First-principles data

half-Heusler ScNiSb in F4̄3m, cubic
functional: GGA-PBEsol
remark: without LO-TO splitting
highest phonon wavenumber at q = 0 (without LO–TO splitting): 247 1/cm

gallium antimonide, at 4 GPa
functional: GGA-PBEsol
remark: without LO-TO splitting
highest phonon wavenumber at q = 0 (without LO–TO splitting): 241 1/cm
lab value: GaSb (F-43m): highest zone-centre phonon = 226 cm⁻¹ (by Raman scattering, on a bulk sample)

tetragonal AgPN₂ in I4̄2d, tetragonal
functional: GGA-PBEsol
remark: without LO-TO splitting
highest phonon wavenumber at q = 0 (without LO–TO splitting): 1064 1/cm

GaAlP2 in R3m
functional: GGA-PBEsol
remark: without LO-TO splitting
highest phonon wavenumber at q = 0 (without LO–TO splitting): 439 1/cm